Computed values

perovskite calcium stannate, (100) facet, 8.5 Å film by HSE06 => ionization energy 7.3 eV; vs measured: CaSnO3 (Pnma): ionisation energy = 8.305 eV (film, 12 nm, in situ UPS)
tetragonal LaZrGe in #139 by TASK => density of states within about 0.4 eV of the Fermi level 1.061 states/eV per atom